Computed values

compound & space group & case & functional & remark & result & lab value \\
\hline
Ga8P7As & P1 & neutral Ga vacancy (site 5 of 8), 32-atom cell & RS-DDH & - & theoretical widest DOS gap near the Fermi level E$_F$ 1.519 eV; theoretical HOMO-LUMO energy gap ΔE$_{HL}$ 0.000 eV & - \\
PtS & P42/mmc & - & r²SCAN+SOC & - & theoretical widest DOS gap near the Fermi level E$_F$ 0.697 eV; theoretical HOMO-LUMO energy gap ΔE$_{HL}$ 0.697 eV & optical gap 0.8 eV (300 K, direct) \\
ordered Mg$_{0.25}$Cd$_{0.75}$Se & P$\bar{4}$3m & - & vdW-DF-cx & - & theoretical widest DOS gap near the Fermi level E$_F$ 1.125 eV; theoretical HOMO-LUMO energy gap ΔE$_{HL}$ 1.125 eV & - \\
trirutile-type MgBi$_2$O$_6$ & - & - & HSEsol & - & theoretical widest DOS gap near the Fermi level E$_F$ 0.909 eV; theoretical HOMO-LUMO energy gap ΔE$_{HL}$ 0.909 eV & band gap 1.61 eV (trirutile) \\
La$_3$FeO$_6$ & Cmc2$_1$ & nitrogen replacing oxygen (site 3 of 4), x_N = 4.17% & PBEsol & - & theoretical widest DOS gap near the Fermi level E$_F$ 0.524 eV; theoretical HOMO-LUMO energy gap ΔE$_{HL}$ 0.524 eV & - \\
SrSb$_2$Se$_4$ & Fdd2 & neutral antisite antimony on the strontium sublattice, 28-atom simulation cell & HSE06 & - & theoretical widest DOS gap near the Fermi level E$_F$ 1.114 eV; theoretical HOMO-LUMO energy gap ΔE$_{HL}$ 0.000 eV & - \\
Ba3V2O8 & R-3m & - & r²SCAN+rVV10 & - & theoretical widest DOS gap near the Fermi level E$_F$ 4.282 eV; theoretical HOMO-LUMO energy gap ΔE$_{HL}$ 4.282 eV & band gap 3.8 eV (powder, diffuse reflectance) \\
SnSSe & P6$_3$mc & antimony replacing sulfur, 1 out of 8 & HSE06+D3(BJ) & - & theoretical widest DOS gap near the Fermi level E$_F$ 0.217 eV; theoretical HOMO-LUMO energy gap ΔE$_{HL}$ 0.000 eV & SnSSe (alloy, P-3m1): band gap 1.59 eV (nanostructure, diffuse reflectance) \\
shcherbinaite (divanadium pentoxide) & - & - & DD-RSH-CAM & - & theoretical widest DOS gap near the Fermi level E$_F$ 4.729 eV; theoretical HOMO-LUMO energy gap ΔE$_{HL}$ 4.729 eV & band gap 2.3 eV \\
Sc$_2$Bi$_3$SbTe$_9$ & Cm & zirconium replacing bismuth (site 1 of 3), x_Zr = 16.7% & HSE06+D3(BJ) & doubtful & theoretical widest DOS gap near the Fermi level E$_F$ 0.760 eV & - \\
CdZn$_2$Se$_3$ & I$\bar{4}$m2 & neutral antisite zinc on the cadmium sublattice, 30-atom simulation cell & PBEsol & - & theoretical widest DOS gap near the Fermi level E$_F$ 0.886 eV; theoretical HOMO-LUMO energy gap ΔE$_{HL}$ 0.886 eV & - \\
CsMo3S3 & P63/m & Sb substituting for Mo, 1 in 12 & PBEsol & - & theoretical widest DOS gap near the Fermi level E$_F$ 0.479 eV; theoretical HOMO-LUMO energy gap ΔE$_{HL}$ 0.101 eV & - \\